| crystal | space group | method | remark | result | measured |
|---|---|---|---|---|---|
| orthorhombic lanthanum gallium oxide | No. 62 | PBEsol | - | static dielectric constant 27.1 | static permittivity = 26 (orthorhombic perovskite) |
| Ba2InTe5Y | No. 36 | PBE | - | computed band gap 0.73 eV | band gap = 1.36 eV (powder, diffuse reflectance) |
| cristobalite-type BPO4 | I-4 | optB86b-vdW | - | lattice constant a 4.324 Å; unit-cell edge length c 6.691 Å | a = 4.332, c = 6.64 Å (high-cristobalite type, X-ray diffraction) |
| hexagonal rhenium diboride | No. 194 | LDA | - | bulk modulus B_0 369 GPa | bulk modulus = 360 GPa (hexagonal ReB2, synchrotron powder XRD in diamond anvil cell) |
| ilmenite-type sodium bismuthate(V) | - | r2SCANh | - | V/N 14.2 Å^3/atom | volume = 14.31 Å³/atom (diffraction) |
| fcc iridium | No. 225 | r2SCAN | - | V/N 14.2 Å^3/atom | volume = 14.15 Å³/atom (diffraction) |
| CoGa2O4 | Imma | r2SCAN | - | site-resolved spin magnetic moment of Co 2.53 μ_B | - |
| chromium difluoride | No. 14 | RPBE | - | E_form -2.21 eV atom⁻¹ | formation enthalpy = -181 kcal/mol (single crystal, 298 K) |
| nitrate of potash phase II | - | HSE06 | - | V/N 16.5 Å^3/atom | volume = 15.96 Å³/atom (298 K, diffraction) |
| c-boron nitride | - | BEEF-vdW | without LO-TO splitting | highest Γ-point phonon frequency 1021 cm-1 | highest zone-centre phonon = 1054 cm⁻¹ |
| orthorhombic calcium dichloride | No. 58 | HSE06+D3 | - | computed minimum direct band gap 7.04 eV | band gap = 10.5 eV (single crystal, XPS and quantum yield) |
| orthorhombic terbium manganite | - | B3LYP | - | ε_inf 4.87 | electronic permittivity = 5.07 (orthorhombic distorted perovskite, single crystal, along a, infrared reflectivity) |